compound, symmetry, method, result, observed
ScAl2N3, P3m1, PBEsol, computed lowest direct bandgap 2.996 eV, -
rutile O2Sn, -, PBE+D3(BJ), cell volume per atom 12.3 Å³ per atom, volume = 11.91 Å³/atom (diffraction)
niobium molybdenum germanide (NbMoGe4), "P4/mmm, tetragonal", r2SCAN, "density of states N(E) averaged over approximately E_F ± 0.2 eV 0.292 states/eV per atom; Drude plasma energy ħω_p averaged over directions 3.591 eV; ab-plane unscreened plasma frequency 4.148 eV; bare c-axis plasma frequency ω_p,c 2.071 eV; directionally averaged resistivity–mean free path product 22.35 10⁻¹⁶ Ω m²; basal-plane ρλ 17.02 10⁻¹⁶ Ω m²", -
xenotime-type O4PSc, -, PET-OMAD-S (machine-learned potential), cell volume per atom 10.5 Å³ per atom, volume = 10.43 Å³/atom (diffraction)